First-principles data

## Pt<sub>4</sub>Bi<sub>3</sub>SbSe<sub>4</sub> (Cm, monoclinic)
PBEsol results
formation energy: -0.36 eV/atom

## antiperovskite La<sub>3</sub>InO (Pm-3m, cubic)
r2SCAN results
lattice constant a: 5.085 Å
experiment: a = 5.19 Å (powder)

## Au<sub>2</sub>Cu (P-62m, hexagonal), neutral N<sub>i</sub>, 27-atom supercell, Au-rich conditions
r2SCAN+SOC results
remark: doubtful: it includes the strain energy of another functional's geometry
formation energy: 2.91 eV

## Ta3Sn (P4/mmm), neutral Ta vacancy (site 1 of 2), 32-atom cell
r2SCAN results
mean outward shift of the defect site's first shell of neighbours: -0.045 Å
largest shift of a host atom: 0.086 Å